Compound	Space group	System	Functional	Remark	Calculated energy band gap [eV]	experimental value
V3S3SeTe2	Cm	-	r2SCAN	doubtful: the gap is so narrow that the bands may be crossed or inverted	0.09	-
AlGaN2	P4/mmm	-	r2SCAN	-	1.70	-
NiAu$_2$CuSn$_2$	Immm	at 4 GPa	HSE06	-	0.00	-
delafossite PdCoO2	R-3m	+3.6% shear strain between [11-20] and [1-100]	HSE06	-	0.00	unstrained PdCoO2 (R-3m): band gap 0 eV (a metal, no gap)
Ba$_5$Sb$_2$P$_2$	Cc	-	HSE06	-	1.21	-
Nb$_3$WO$_6$	R3	-	r²SCAN+D3(BJ)-ATM	-	0.00	-
NaTbO$_2$	I4$_1$/amd	+1% biaxial strain in the (001) plane, other dimensions held	HISS	-	5.92	-
In$_4$Pd$_4$BiSb$_3$	P-43m	-	PBEsol	-	0.00	-
Al$_3$PAsSb	P3m1	-	PBE0	-	1.56	-
SrHfO$_3$	Cmcm	+3% biaxial strain in the (001) plane	HSE06	-	4.53	unstrained SrHfO3 (cubic perovskite, Pm-3m): band gap 6.1 eV
RbC	Immm	-	HSE06	-	4.40	-
GaN	R3m	at 7.5 GPa	CAM-B3LYP	-	6.45	GaN (P63mc) at ambient pressure: band gap 3.34 eV